Simulation summary

Within r2SCAN+rVV10, Ga2AsN (Cm) is found to have an atomic volume of 16.1 Å^3/atom.
Within DFT-LDA, the potassium strontium iridium hydride KSrIrH6 (F-43m) is found to have an atomic volume of 12.1 Å^3/atom.
the tantalum aluminum carbide Ta3AlC2 (P6_3/mmc) (at 4 gigapascals) was studied in DFT (PBEsol), where its atomic volume equals 12.8 Å^3/atom. When Ta3AlC2 (P63/mmc) at ambient pressure is measured, the volume is 13.18 Å³/atom (293 K, diffraction).
Within PET-OMat-S (machine-learned potential), the tantalum tungsten nitride Ta2W3N5 (P-6m2) is found to have an atomic volume of 10.6 Å^3/atom.
the barium platinum selenide Ba2PtSe (R-3m) was studied in DFT (PBEsol), where its atomic volume equals 33.1 Å^3/atom.
the Rh-In compound RhIn2 (I4/mcm) was studied in r2SCAN-L, where its atomic volume equals 20.5 Å^3/atom.
the Co-Pt-Ni compound CoPt4Ni (P4/mmm) ([100] axis strained uniaxially by +2.25%) was studied in r2SCAN meta-GGA, where its atomic volume equals 14.1 Å^3/atom.
ZrGeO4 (Cmmm) was studied in HSE06 hybrid DFT, where its atomic volume equals 11.1 Å^3/atom. As measured, ZrGeO4 (I41/a) has a volume of 10.41 Å³/atom (diffraction).
chalcopyrite-type ZnSnSb2 ((110) biaxial strain, ε = -0.75%) was studied in DFT (PBEsol), where its atomic volume equals 30.7 Å^3/atom.
Within r2SCAN meta-GGA, CdPb4SSe4 (I-4m2) is found to have an atomic volume of 36.7 Å^3/atom.
GaAl5PAs5 (P3m1) ((0001) biaxial strain, ε = -1.2%) was studied in SCAN, where its atomic volume equals 22.0 Å^3/atom.
chalcopyrite CuInTe2 was studied in HSE06 hybrid DFT, where its atomic volume equals 30.6 Å^3/atom. In the lab, it shows a volume of 29.33 Å³/atom (diffraction).